Computed values

compound; space group; system; theory; remark; result; lab value
MnKF₂Cl₂; C2/m; neutral F vacancy (VF), 24-atom cell; DD-RSH-CAM; not the ground state; "theoretical largest energy gap near the Fermi level 4.865 eV; theoretical ε(lowest unoccupied) − ε(highest occupied) 4.865 eV; net magnetic moment of the simulation cell (spin only) 17 μB; maximum local spin moment 4.300 μB"; -
Ga4P3Sb; I-42m; N substituting for P (site 2 of 2), 1 in 12; DFT-HSE06; -; "theoretical largest energy gap near the Fermi level 1.413 eV; theoretical ε(lowest unoccupied) − ε(highest occupied) 1.413 eV"; -
arsenic pentaselenide; Fdd2; I incorporated on the Se sublattice (ISe) (next to 1 As and 1 Se), 1 in 20; DFT (LDA); doubtful; theoretical largest energy gap near the Fermi level 0.685 eV; -
BN; F-43m; Mn substituting for B, 1 in 27; DD-RSH-CAM; doubtful; theoretical largest energy gap near the Fermi level 2.169 eV; undoped BN (zincblende, F-43m): band gap = 6.4 eV (300 K, indirect)
Ge₂TeS₂; Cc; neutral antisite S on the Te sublattice (STe), 30-atom cell; DD-RSH-CAM; -; "theoretical largest energy gap near the Fermi level 2.686 eV; theoretical ε(lowest unoccupied) − ε(highest occupied) 2.686 eV"; -
molybdenum oxytrichloride; C2; -; r2SCAN+rVV10; -; "theoretical largest energy gap near the Fermi level 1.040 eV; theoretical ε(lowest unoccupied) − ε(highest occupied) 0.700 eV"; -
ZnCd₂MgSe₄; P4̄2m; neutral antisite Mg on the Zn sublattice (MgZn), 32-atom cell; DD-r2SCANH; -; "theoretical largest energy gap near the Fermi level 2.716 eV; theoretical ε(lowest unoccupied) − ε(highest occupied) 2.716 eV"; -
tetragonal STO; -; Cu incorporated on the Ti sublattice (CuTi), 1 in 8; LDA+U; -; "theoretical largest energy gap near the Fermi level 1.819 eV; theoretical ε(lowest unoccupied) − ε(highest occupied) 0.000 eV"; SrTiO3 (perovskite, I4/mcm): band gap = 3.25 eV (single crystal, 8 K, time-gated photoluminescence)